Computed values

As measured, In2S3 (beta, tetragonal, I41/amd) has a band gap of 2.0 eV (single crystal, optical absorption). r2SCAN+D3(BJ) predicts that monoclinic indium sulfide (Cm, #8) has a calculated band gap of 1.42 eV. DFT-PBEsol gives the (11-20) surface of BaAuO2 (P63/mmc) (4.2 Å film) (remark: doubtful: a missing or small moment may come from starting with too little spin, or none) an electronic density of states near the Fermi level (within about 0.2 eV) of 1.645 states/eV per atom. DFT-PBEsol gives a neutral Rh-on-Mg antisite in MgFeRhPt (F-43m) (32-atom cell) an average displacement of first-nearest-neighbor atoms away from the defect site of 0.044 Å and a greatest distance moved by any host atom of 0.080 Å. DFT (r2SCAN) gives a tetragonal TaNiAl2(1 1 0) slab (P4/mmm, #123) (8.0 Å thick film) an average nearest-neighbour interatomic distance of 2.507 Å, a slab thickness between the outermost nuclei of 6.169 Å and a shortest interatomic distance d_min of 2.387 Å.